First-principles data

- CoNiSi$_2$Bi$_2$ [R3m, no. 160]: MACE-MPA-0 (machine-learned potential) (remark: without LO-TO splitting) highest phonon wavenumber at q = 0 (without LO–TO splitting) 254 cm⁻¹
- Zn$_2$CdMg$_2$O$_5$ [R3m, no. 160]: MACE-MPA-0 (machine-learned potential) (remark: without LO-TO splitting) highest phonon wavenumber at q = 0 (without LO–TO splitting) 572 cm⁻¹
- EuCO3 [R3m], on the lattice of BaCO3: MACE-MPA-0 (machine-learned potential) (remark: without LO-TO splitting) highest phonon wavenumber at q = 0 (without LO–TO splitting) 1369 cm⁻¹
- LaAuO2 [P-6m2]: SevenNet-0 (machine-learned potential) (remark: doubtful: it relaxed to a cell whose proportions differ from the given one's by over 8%; without LO-TO splitting) highest phonon wavenumber at q = 0 (without LO–TO splitting) 321 cm⁻¹
- AlScPAs [Cc, no. 9]: PET-OMat-S (machine-learned potential) (remark: without LO-TO splitting) highest phonon wavenumber at q = 0 (without LO–TO splitting) 379 cm⁻¹
- AlGaAs$_2$ [P3m1, no. 156]: DFT-r2SCAN (remark: without LO-TO splitting) highest phonon wavenumber at q = 0 (without LO–TO splitting) 360 cm⁻¹
- HgMoTa$_2$ [Fm-3m, no. 225], pressure: 8 GPa: DFT-PBEsol (remark: without LO-TO splitting) highest phonon wavenumber at q = 0 (without LO–TO splitting) 201 cm⁻¹
- low cristobalite (silicon dioxide), pressure: 6 GPa: DFT-PBEsol (remark: without LO-TO splitting) highest phonon wavenumber at q = 0 (without LO–TO splitting) 1132 cm⁻¹; vs expt.: SiO2 (P41212) at ambient pressure: highest zone-centre phonon 1196 cm⁻¹ (powder, infrared spectroscopy)